Computed values

| Compound | Symmetry | Case | Method | Remark | Result | lab value |
|---|---|---|---|---|---|---|
| SrVAsO6 | P312 | - | TASK | - | calculated smallest direct gap 2.375 eV | - |
| tetragonal MgBaO2 | P4/nmm, no. 129 | at p = 8 GPa | vdW-DF3-opt2 | - | calculated smallest direct gap 2.868 eV | - |
| monoclinic Mg5CaSe6 | C2/m, no. 12 | at p = 2 GPa | GGA-PBEsol | - | calculated smallest direct gap 2.559 eV | - |
| tetragonal Ag2PbSe2 | I4/mmm, no. 139 | - | GGA-PBEsol | doubtful: the gap is so narrow that the bands may be crossed or inverted | calculated smallest direct gap 0.034 eV | - |
| rhombohedral AlCd3ScO6 | R3m, no. 160 | at p = 8 GPa | evGW@r2SCAN | - | calculated smallest direct gap 2.465 eV | - |
| rhombohedral AlCdSbSe | R3m, no. 160 | in the CdAlSbS lattice | r2SCAN meta-GGA | - | calculated smallest direct gap 1.089 eV | - |
| gray tin (elemental tin) | - | ε = -3% along [110], all other strain components zero | HSE06 hybrid DFT | doubtful | calculated smallest direct gap 0.325 eV | unstrained Sn (α, Fd-3m): band gap = 0.0 eV (300 K) |
| cubic Al3GaN4 | P-43m, no. 215 | (111) in-plane biaxial strain of +0.75% | HSE06 hybrid DFT | - | calculated smallest direct gap 4.589 eV | Al0.75Ga0.25N (alloy, wurtzite, P63mc): band gap = 5.25 eV (film, 300 K, deep-UV photoluminescence) |
| orthorhombic CdMgSSe | Pmm2, no. 25 | at p = 0.5 GPa | vdW-DF-cx | - | calculated smallest direct gap 1.740 eV | - |
| CdMoN2 | P63mc | on the lattice of ZnMoN2 | HSE06 hybrid DFT | doubtful | calculated smallest direct gap 1.672 eV | - |
| BeCd3S4 | I-42m | - | evGW0@PBEsol | - | calculated smallest direct gap 2.753 eV | - |
| cubic Ba4Te3Se | Pm-3m, no. 221 | - | HSE12 | - | calculated smallest direct gap 2.659 eV | - |
| 2H delafossite copper(I) gallium oxide | - | - | r2SCAN+D3(BJ) | - | calculated smallest direct gap 2.147 eV | CuGaO2 (Pna21): band gap = 1.47 eV (powder, diffuse reflectance absorption edge) |
| trigonal Pd2ZrO6 | P-31m, no. 162 | -1% [1-100] uniaxial strain | HSE06 hybrid DFT | - | calculated smallest direct gap 2.775 eV | - |
| trigonal zinc(II) sulfide | P3m1, no. 156 | (0001) in-plane biaxial strain of +0.8% | evGW@r2SCAN | - | calculated smallest direct gap 3.896 eV | unstrained ZnS (β, F-43m): band gap = 3.66 eV |
| monoclinic antimony sulfide bromide | C2/m, no. 12 | at p = 8 GPa | HSE06+D3 | - | calculated smallest direct gap 2.045 eV | SbSBr (Pnma) at ambient pressure: optical gap = 2.22 eV (optical absorption) |
| PtSeSO8 | Cm | +0.8% biaxial strain in the (010) plane | HSE06+D3(BJ) | - | calculated smallest direct gap 3.677 eV | - |
| trigonal Sn2ZrS3Se3 | P3m1, no. 156 | - | sX-LDA | - | calculated smallest direct gap 1.661 eV | - |
| trigonal Al2InBP4 | P3m1, no. 156 | - | optB88-vdW | - | calculated smallest direct gap 0.235 eV | - |
| trigonal BiMgTlBr6 | P312, no. 149 | - | r2SCAN meta-GGA | - | calculated smallest direct gap 3.490 eV | - |
| tetragonal Zn2Ba2AsSbF2 | P4mm, no. 99 | ε = -1.5% along [100], all other strain components zero | HSE06 hybrid DFT | - | calculated smallest direct gap 0.530 eV; energy relative to the unstrained cell 1.710 meV/atom; uniaxial stress, positive in tension -1.619 GPa | - |
| monoclinic Lu4Se5S | Pm, no. 6 | - | HSE06 hybrid DFT | - | calculated smallest direct gap 2.402 eV | - |
| double perovskite strontium aluminum niobate | - | - | GLLB-SC | - | calculated smallest direct gap 5.445 eV | - |
| KNaZn2P2 | P4mm | on the lattice of RbNaZn2P2 | B3PW91 | - | calculated smallest direct gap 1.568 eV | - |
| marcasite iron disulphide | - | - | HSE06 hybrid DFT | - | calculated smallest direct gap 2.789 eV | - |
| rhombohedral Zn2Mg3S3Se2 | R3m, no. 160 | -2.25% [1-100] uniaxial strain | GGA-PBEsol | - | calculated smallest direct gap 1.875 eV | - |
| InPO4 | Cmcm | on the lattice of BiPO4 | GW (G0W0 from PBEsol) | - | calculated smallest direct gap 2.917 eV | - |
| Sn3GeSe4 | Pm | -0.75% uniaxial strain along [010] | HSE06 hybrid DFT | - | calculated smallest direct gap 1.471 eV | - |
| rhombohedral Hg5Cd2Te7 | R3m, no. 160 | - | HSE06 hybrid DFT | - | calculated smallest direct gap 0.232 eV | - |
| trigonal Na6OTe2 | P-3m1, no. 164 | - | HSE06 hybrid DFT | - | calculated smallest direct gap 2.417 eV | - |
| Al3AsSb2 | I-4m2 | -1.5% uniaxial strain along [001] | HSE06 hybrid DFT | - | calculated smallest direct gap 1.600 eV | - |
| chalcopyrite silver indium ditelluride | - | at p = 2 GPa | GGA-PBEsol | - | calculated smallest direct gap 0.173 eV | AgInTe2 (I-42d) at ambient pressure: smallest direct gap = 1.12 eV (300 K, absorption) |